First-principles data

compound & symmetry & theory & remark & heat of formation [eV atom⁻¹] & experimental value \\
\hline
CuNi3Co4 & P2/m, no. 10 & SCAN+rVV10 & doubtful: it includes the strain energy of another functional's geometry & 0.02 & - \\
Zr2Ag2ZnF14 & C2/m & SevenNet-l3i5 (machine-learned potential) & - & -2.71 & - \\
Al2CoIr2MnZr2 & P-4m2, no. 115 & r²SCAN & doubtful & -0.77 & - \\
wolframite-type MoMnO4 & P2/c, no. 13 & AM05 & not the ground state; doubtful: it includes the strain energy of another functional's geometry & -1.84 & MoMnO4 (C2/m): formation enthalpy -1190 kJ/mol (298 K, thermochemical tables) \\
BiLa4Se2S & Fmmm, no. 69 & r²SCAN & - & -2.01 & - \\
Mo3Ta & Fm-3m, no. 225 & r²SCAN & - & -0.12 & - \\
InZnPd4Sc2 & C2, no. 5 & r²SCAN & - & -0.84 & - \\
Ga2InSb3As6 & P3m1, no. 156 & GGA-PBEsol & - & 0.04 & - \\